Crystal	Symmetry	Case	Functional	Remark	Result	expt.
4H(b)-TaSe2	-	vanadium substituting for Ta (site 2 of 2), dopant: V, 25%	r2SCAN+D3(BJ)	-	maximum local spin moment 1.279 μB	-
ScAuAl	P-62c	Pd substituting for Au (next to 6 Al and 3 Sc), 1 in 12	vdW-DF3-opt2	doubtful: it includes the strain energy of another functional's geometry	energy of substitution -0.49 eV	-
ScFeSi	I4/mmm	(100) surface plane, t_film = 7.7 Å	HSE06 hybrid DFT	doubtful: it includes the strain energy of another functional's geometry	surface formation energy 1.50 J m⁻²	-
TaNb2Si2	P4/mbm	(101) surface, 12.3 Å film	SOGGA	doubtful: it includes the strain energy of another functional's geometry	surface formation energy 2.90 J m⁻²	-
Cs2CuMnI2Cl4	Fmmm	-	HSE06 hybrid DFT	-	maximum local spin moment 4.418 μB	-
Ca3Ag6Sn4Si2	C2/m	-	HISS	doubtful: it includes the strain energy of another functional's geometry	alloy formation enthalpy from the I4/mmm parent compounds CaAg2Si2 and CaAg2Sn2 21.37 meV atom⁻¹	-
D03 Fe3Ge	-	-	PET-OMat-S (machine-learned potential)	-	volume per atom 11.6 Å^3/atom	Fe3Ge (P63/mmc): volume = 12.21 Å³/atom (diffraction)
WCl4	C2/m	-	SCAN+rVV10	-	heat of formation -1.04 eV/atom	formation enthalpy = -443.1 kJ/mol (298 K)
β-MoSi2	P6222	Rh substituting for Si, 1 in 18	AM05	doubtful: it includes the strain energy of another functional's geometry	energy of substitution 1.26 eV	-
IrCo5Ni	I4mm	-	HSE06 hybrid DFT	doubtful: it includes the strain energy of another functional's geometry	heat of formation -0.03 eV/atom	-
TiRu2Ge	Fm-3m	-	PET-OMAD-S (machine-learned potential)	-	volume per atom 13.5 Å^3/atom	-
AuZn4Ga	P4/mmm	(110) surface plane, t_film = 7.3 Å	DFT (PBEsol)	doubtful	density of states within about 0.2 eV of the Fermi energy 0.243 states/eV per atom	-